Calculated properties

crystal & space group & case & experiment & method & computed smallest direct gap [eV] \\
\hline
ZrSe$_2$ & P$\bar{6}$m2, #187 & sheet, 1-layer & bulk ZrSe2 (P-3m1): smallest direct gap 1.61 eV & LDA & 0.967 \\